First-principles data

crystal & symmetry & case & theory & remark & result & experimental value \\
\hline
NbOCl$_3$ & P4$_2$/mnm & (001) in-plane biaxial strain of -2.4% & r2SCAN+D3(BJ) & - & calculated direct band gap 2.844 eV & - \\
Hf$_6$AlSiC$_4$ & P$\bar{6}$m2 & at the lattice parameters of Ti$_6$AlSiC$_4$ & DFT (PBE) & - & mean density of states in a window of roughly ±0.4 eV centred on E$_F$ 0.261 states/eV per atom & - \\
GeSi$_3$O$_8$ & Immm & (001) in-plane biaxial strain of +1.5% & GW (G₀W₀@PBEsol) & - & calculated direct band gap 6.164 eV & - \\
Li$_2$LaAl & Fm$\bar{3}$m & - & r2SCAN meta-GGA & - & formation enthalpy -0.21 eV atom⁻¹ & - \\
MnFeI$_4$ & - & two-dimensional (2D) nanosheet & r2SCAN meta-GGA & not the ground state & net spin moment 1.50 μB/atom & - \\
HfSiGe$_2$ & R3m & - & WC & doubtful & mean density of states in a window of roughly ±0.2 eV centred on E$_F$ 0.314 states/eV per atom & - \\
NbP & Fm$\bar{3}$m & - & MACE-MPA-0 (machine-learned potential) & - & bulk modulus 138 GPa & NbP (I41md): bulk modulus 207 GPa (synchrotron XRD in a diamond anvil cell) \\
tetragonal SrHfO$_3$ & I4/mcm & - & DFT (PBEsol) & - & total-energy difference E − E_Cmcm 2.07 meV/atom & - \\
SbInSeTe$_2$ & - & two-dimensional (2D) nanosheet & RPBE & doubtful & CBM depth below vacuum 4.08 eV & - \\
Al$_4$PAs$_2$Sb & Pm & - & revPBE & doubtful & electron band mass 0.17 m_e & - \\
TiVCo$_2$Si$_2$ & P2$_1$/m & (001) in-plane biaxial strain of -2% & MACE-MPA-0 (machine-learned potential) & - & mean atomic volume 12.4 A^3/atom & - \\
Sr$_2$FeSn$_2$O$_7$ & P$\bar{4}$2$_1$m & - & r2SCAN meta-GGA & - & maximum site-projected spin moment 3.760 μB & - \\